{"compound": "tetragonal Sr2AlSi2O6N", "space_group": "P-42_1m", "method": "PBEsol ΔSCF, scaled to measurement", "estimated energy of the first Ce³⁺ 4f–5d absorption band [eV]": 3.74}
{"compound": "TlBiS2", "space_group": "R-3m", "method": "r2SCAN+rVV10", "cell volume per atom [Å³ per atom]": 26.8, "experiment": "volume = 26.59 Å³/atom (295 K, diffraction)"}
{"compound": "Cs2LiGe3Sb", "space_group": "P213", "method": "r2SCAN meta-GGA", "magnetization M [μ_B/atom]": 0.00}
{"compound": "monoclinic Hf12Nb37Ge23", "space_group": "Pm", "method": "r2SCAN meta-GGA", "cell volume per atom [Å³ per atom]": 17.7}
{"compound": "HfZrO4", "space_group": "Pban", "method": "HSE06 hybrid DFT", "magnetization M [μ_B/atom]": 0.00}
{"compound": "orthorhombic SnSiO2F4(001) surface", "space_group": "Cmme", "method": "r2SCAN+rVV10", "remark": "the crystal distorts in a learned potential", "ionisation potential from a semi-local functional [eV]": 9.94, "χ (semilocal DFT) [eV]": 5.79}
{"compound": "orthorhombic MgZn(CN2)2(110) surface", "space_group": "I2_12_12_1", "method": "r2SCAN meta-GGA", "ionization potential (IP) [eV]": 6.52}
{"compound": "orthorhombic CaCu2O3", "space_group": "Pmmn", "method": "r2SCAN+U", "theoretical density [g/cm3]": 4.93, "energy above the convex hull of competing phases [meV/atom]": 30}
{"compound": "cubic TcAs", "space_group": "P2_13", "system": "elements: metals", "method": "r2SCAN meta-GGA", "minimum site-exchange energy of two unlike atoms [eV]": 3.27}
{"compound": "orthorhombic K2MgSiS4", "space_group": "Fddd", "method": "r2SCAN+rVV10", "theoretical density [g/cm3]": 2.07, "energy above the convex hull of competing phases [meV/atom]": 25, "E_coh per atom [eV/atom]": 3.98}
{"compound": "tetragonal Ca2MgPd13Si2", "space_group": "P4/mmm", "method": "r2SCAN meta-GGA", "G [GPa]": 47, "Young modulus [GPa]": 125}
{"compound": "trigonal Al2ZrTe4", "space_group": "P-3m1", "method": "r2SCAN+D4", "G [GPa]": 15, "Young modulus [GPa]": 38}
{"compound": "half-Heusler titanium nickel tin", "method": "HSE06 hybrid DFT", "calculated Eg [eV]": 0.60}
{"compound": "orthorhombic Ba2LuGaSe5", "space_group": "Cmc2_1", "system": "elements: metals", "method": "HSE06 hybrid DFT", "minimum site-exchange energy of two unlike atoms [eV]": 1.36}
{"compound": "cubic LaPt4In", "space_group": "F-43m", "system": "face: (1 0 0)", "method": "a learned potential, on slabs that it relaxed and DFT didn't", "weighted surface energy ⟨γ⟩ from the Wulff construction (slabs optimised with an ML potential, not with DFT) [J/m²]": 1.80, "relative area of the predominant {hkl} family on the equilibrium crystal shape (ECS), from MLIP-optimized slabs without DFT reoptimization [%]": 35, "flatness of the Wulff polyhedron based on surface slabs relaxed only with a machine-learned force field": 1, "Wulff shape elongation (MLIP-relaxed slabs, no DFT relaxation)": 1, "sphericity Ψ of the Wulff construction from slabs optimized with a machine-learned interatomic potential and not with DFT": 0.98, "Wulff area fraction of {100} from slabs relaxed with a machine-learned potential and not with DFT [%]": 17}
{"compound": "triclinic Cs8Pb7SnO12", "space_group": "P1", "method": "HSE06 hybrid DFT", "calculated minimum direct band gap [eV]": 2.96, "calculated E_gap with SO coupling [eV]": 2.91, "theoretical density [g/cm3]": 4.84, "energy above the convex hull of competing phases [meV/atom]": 43}
{"compound": "hexagonal Ti2Mo2GaC3(10-12) surface", "space_group": "P6_3/mmc", "method": "r2SCAN meta-GGA", "γ_surf [J/m²]": 2.20}
{"compound": "orthorhombic Pt3AsTe2", "space_group": "Cmcm", "method": "r2SCAN meta-GGA", "cell volume per atom [Å³ per atom]": 21.1}
{"compound": "MoN", "space_group": "Pm-3m", "method": "r2SCAN meta-GGA", "bulk modulus K [GPa]": 334, "experiment": "MoN (δ, hexagonal): bulk modulus = 345 GPa"}
{"compound": "monoclinic V6Ni20ZnGa(001) surface", "space_group": "P2_1/m", "method": "RPBE", "Ead of O using RPBE [eV]": 0.33, "ΔE_ads(CO) at the RPBE level [eV]": -1.33, "RPBE ΔΔE_ads (O − CO) [eV]": 1.66}
{"compound": "Sr3Sc4O9", "space_group": "R3", "method": "r2SCAN meta-GGA", "formation enthalpy [eV/atom]": -3.54}
{"compound": "tetragonal yttrium oxyfluoride", "space_group": "P4/nmm", "method": "HSE06 hybrid DFT", "calculated minimum direct band gap [eV]": 6.89, "experiment": "YOF (R-3m): band gap = 7.2 eV (powder)"}
{"compound": "orthorhombic Hf3NiPt2Sn3", "space_group": "Imm2", "method": "r2SCAN meta-GGA", "theoretical density [g/cm3]": 12.08, "energy above the convex hull of competing phases [meV/atom]": 14, "E_coh per atom [eV/atom]": 5.92}
{"compound": "rhombohedral Cs3Ta2As4O12Cl", "space_group": "R-3", "method": "r2SCAN meta-GGA", "magnetization M [μ_B/atom]": 0.00}
{"compound": "hexagonal aluminum diboride (AlB2)", "space_group": "P6/mmm", "method": "r2SCAN meta-GGA", "formation enthalpy [eV/atom]": -0.05, "experiment": "formation enthalpy = -16 kcal/mol (298 K)"}
{"compound": "monoclinic Ge3Si37C40", "space_group": "Cm", "method": "r2SCAN+rVV10", "theoretical density [g/cm3]": 3.46, "energy above the convex hull of competing phases [meV/atom]": 28, "E_coh per atom [eV/atom]": 6.51}
{"compound": "Pr6Y17Mg4Pt7", "space_group": "P63mc", "method": "DFT (PBEsol)", "formation enthalpy [eV/atom]": -0.59}
{"compound": "orthorhombic MgInSbTe", "space_group": "Pmn2_1", "system": "H(i) defect", "method": "r2SCAN meta-GGA", "Eb of one added H atom [eV]": -1.57, "effective volume of one added hydrogen atom [Å3]": -7.9, "H-induced change in net cell magnetic moment (one atom added) [μ_B]": 0.00}
{"compound": "monoclinic Ag3Al5S9", "space_group": "P2_1", "method": "r2SCAN+rVV10", "theoretical density [g/cm3]": 3.45, "energy above the convex hull of competing phases [meV/atom]": 59, "E_coh per atom [eV/atom]": 4.24}
{"compound": "Hf3Zr3Os4Hg3", "space_group": "I4mm", "system": "(001) surface, slab: large", "method": "RPBE", "Ead of H using RPBE [eV]": 0.58}
{"compound": "trigonal RbTaTeO6", "space_group": "P-31c", "method": "r2SCAN meta-GGA", "formation enthalpy [eV/atom]": -2.06}
{"compound": "Cu3SbS3", "space_group": "P213", "method": "r2SCAN+rVV10", "calculated Eg [eV]": 1.42, "experiment": "Cu3SbS3 (I-43m): band gap = 1.0 eV (approximate)"}